DFT results

| compound | symmetry | case | theory | calculated smallest direct gap [eV] | observed |
|---|---|---|---|---|---|
| periclase (magnesium monoxide) | - | -0.75% uniaxial strain along [110] | GW (G0W0 from PBE) | 6.929 | unstrained MgO (rock salt, Fm-3m): band gap 7.7 eV |
| cubic BaZrO3 | Pm-3m | +1% biaxial strain in the (110) plane | DFT-PBEsol | 3.209 | unstrained BaZrO3 (cubic perovskite, Pm-3m): smallest direct gap 4.86 eV (UV-visible transmittance) |